* InGa2AsSb2 in P3m1: SevenNet-0 (machine-learned potential) atomic volume 30 Å³/atom
* TiSi2C3 in P3m1: TASK (remark: doubtful) CBM effective mass 1.06 m_e
* Si4GeSn3 in P2, #3, +2.4% axial strain along [001] at fixed cross-section: AM05 theoretical E_gap 0.0 eV
* Ba2CaSeO6 in Fm-3m, #225: r²SCAN lowest ω_opt(Γ) (< 0 if imaginary) 118.6 1/cm, average lattice thermal conductivity at 300 K 7.034 W/(m·K), average κ_L at 300 K (isotopically pure) 7.141 W/(m·K)
* half-Heusler HfRhBi: PBEsol (remark: without LO-TO splitting) highest optical phonon frequency at Γ 189 1/cm
* LiBiOSe in P4/nmm, #129: r2SCAN+D3(BJ) lowest ω_opt(Γ) (< 0 if imaginary) 39.30 1/cm
* Li2OsCl6 in R-3, #148: PBEsol average DOS within approximately ±0.2 eV of the Fermi level 0.615 states/eV per atom, degree of spin polarisation around E_F -99.76 %, largest local spin magnetic moment μ_spin 1.414 μB
* rhombohedral In2O3, (11-20) in-plane biaxial strain of -1.5%: LDA theoretical E_gap 1.2 eV; vs experiment: unstrained In2O3 (corundum type, R-3c): band gap = 3.0 eV (approximate)
* antiperovskite Ti3InN, (001) in-plane biaxial strain of -1%: r²SCAN atomic volume 15 Å³/atom
* Sc2S3 in R-3c, #167, +1.6% biaxial (11-20) strain at constant perpendicular cell length: HSE06 theoretical direct gap E_g,dir 2.829 eV; vs experiment: Sc2S3 (Fddd): optical gap = 2.53 eV (at an unstated temperature, by diffuse reflectance, on a powder)
* CsRbCa2AsSb in P4mm, #99: r²SCAN (remark: doubtful) hole effective mass m_h* harmonically averaged over directions 3.555 m_e
* MgS in P42/mnm, #136: DD-RSH-CAM theoretical direct gap E_g,dir 5.427 eV
* InAl3N3As in Pm, #6, 16 GPa: PBEsol atomic volume 13 Å³/atom
* YRh2AlGa in Fmm2, #42: r²SCAN average DOS within approximately ±0.4 eV of the Fermi level 0.458 states/eV per atom, highest Γ-point phonon frequency of the simulation cell 361.4 1/cm, energy of mixing ΔE_mix (reference states: YRh2Ga2 and YRh2Al2, both in space group I4/mmm) -7.071 meV/atom
* CrFe4Pt in F-43m, #216: rVV10 (remark: doubtful) theoretical E_gap 0.0 eV
* MgGeF4 in Amm2, #38: PBEsol (remark: without LO-TO splitting) highest optical phonon frequency at Γ 418 1/cm